Simulation summary

With DFT (r2SCAN), we obtain for Si5Se6 (C2/m) a volume per atom of 20.9 A^3/atom.

With hybrid DFT (HSE06), we obtain for Ta$_4$IrAg$_3$ (Pmmm, #47) a volume per atom of 16.8 A^3/atom.

With DFT (PBEsol), we obtain for tetragonal HfO$_2$ (uniaxially strained by +1.6% along [110]) a volume per atom of 10.9 A^3/atom. As measured, unstrained HfO2 (P21/c) has a volume of 11.53 Å³/atom (diffraction).

With optB88-vdW, we obtain for LuNbN$_2$ (P6$_3$/mmc, #194) a volume per atom of 11.9 A^3/atom.

With vdW-DF2, we obtain for Co$_2$S (Cmcm, #63) (at a pressure of 6 GPa) a volume per atom of 14.0 A^3/atom.

With DFT (PBEsol), we obtain for Mn5Ga (Cmmm) a volume per atom of 11.1 A^3/atom.

With PET-MAD-S 1.6 (machine-learned potential), we obtain for ThCr2Si2-type BaRh$_2$As$_2$ (I4/mmm, #139) (uniaxially strained by +2% along [001]) a volume per atom of 21.7 A^3/atom.

Calculations on TiCoPtAl (Pmma) (-0.75% uniaxial strain along [010]) with DFT (r2SCAN) yield a volume per atom of 13.7 A^3/atom.

Calculations on ordered Si$_{0.5}$Ge$_{0.25}$Sn$_{0.25}$ (Pmm2, #25) (+3% isotropic strain within the (001) plane) with DFT (LDA) yield a volume per atom of 24.4 A^3/atom.

Calculations on Ta$_3$W$_{13}$ (Amm2, #38) (at a pressure of 2.5 GPa) with EAM (force field) yield a volume per atom of 16.0 A^3/atom.

With PET-OMAD-S (machine-learned potential), we obtain for Zr2Nb2Ta4SiGe3 (I4mm) (+1.6% uniaxial strain along [001]) a volume per atom of 17.6 A^3/atom.

With MACE-MPA-0 (machine-learned potential), we obtain for Rb$_2$CsNbO$_4$ (Aem2, #39) a volume per atom of 26.0 A^3/atom.

With MACE-MPA-0 (machine-learned potential), we obtain for K$_2$BaMnV$_2$O$_8$ (P$\bar{3}$m1, #164) a volume per atom of 15.6 A^3/atom. Experiment gives K2BaMnV2O8 (P-3m1) a volume of 15.02 Å³/atom (293 K, diffraction).

With hybrid DFT (HSE06), we obtain for Ga$_4$BPAs$_4$ (Imm2, #44) (+2% isotropic strain within the (100) plane) a volume per atom of 20.9 A^3/atom.

Calculations on GdAgSe$_2$ (I4$_1$md, #109) (at a pressure of 3 GPa) with DFT (PBEsol) yield a volume per atom of 22.6 A^3/atom.

Calculations on PbAl2ZrO6 (R32) with DFT (r2SCAN) yield a volume per atom of 10.5 A^3/atom.

Calculations on WIr$_8$ (I4/mmm, #139) with DFT (PBEsol) yield a volume per atom of 14.2 A^3/atom.

Calculations on Pd5Ge (C2/m) with MACE-MPA-0 (machine-learned potential) yield a volume per atom of 15.4 A^3/atom.

Calculations on ordered In$_{0.5}$Al$_{0.5}$As (P3m1, #156) (-1% isotropic strain within the (11$\bar{2}$0) plane) with DFT (PBEsol) yield a volume per atom of 25.1 A^3/atom.

With DFT (r2SCAN), we obtain for MgZrPdZn (F$\bar{4}$3m, #216) a volume per atom of 17.3 A^3/atom.

Calculations on K$_3$TeO$_3$F$_3$ (R3, #146) (+1.5% isotropic strain within the (0001) plane) with SevenNet-l3i5+D3(BJ) (machine-learned potential) yield a volume per atom of 17.6 A^3/atom.

With HSE06+D3(BJ), we obtain for C10Br22 (P-1) (-1.6% biaxial strain in the (100) plane) a volume per atom of 24.0 A^3/atom.

Calculations on Ta$_7$Co (I4/mmm, #139) with PET-OMat-S (machine-learned potential) yield a volume per atom of 17.3 A^3/atom.

With DFT (PBEsol), we obtain for Mn$_3$Fe$_9$Co$_2$Ni (Cm, #8) (remark: doubtful) a volume per atom of 10.1 A^3/atom.

With DFT (r2SCAN), we obtain for Ni$_5$In$_3$ (Cmmm, #65) (+0.8% isotropic strain within the (010) plane) a volume per atom of 14.0 A^3/atom.

Calculations on BaCuZnAl (R3m, #160) with DFT (PBEsol) yield a volume per atom of 23.3 A^3/atom.

Calculations on Ag$_2$NiAl$_4$ (R$\bar{3}$m, #166) with DFT (LDA) yield a volume per atom of 15.3 A^3/atom.

With DFT (r2SCAN), we obtain for Cu$_2$SnS$_3$ (Immm, #71) a volume per atom of 16.9 A^3/atom. Experimentally, Cu2SnS3 (Cc) has a volume of 20.06 Å³/atom (293 K, diffraction).

Calculations on Rb$_2$ScSbTe$_4$ (P2/m, #10) with SevenNet-0 (machine-learned potential) yield a volume per atom of 36.7 A^3/atom.

Calculations on Cs2SCl2Br4 (I4/mmm) with PET-OMat-S+D3(BJ) (machine-learned potential) yield a volume per atom of 32.7 A^3/atom.

With DFT (PBEsol), we obtain for Sn$_2$SiGeO$_8$ (Pmma, #51) a volume per atom of 10.4 A^3/atom.

Calculations on RhCo$_6$Al (P$\bar{6}$m2, #187) with vdW-DF2 yield a volume per atom of 12.3 A^3/atom.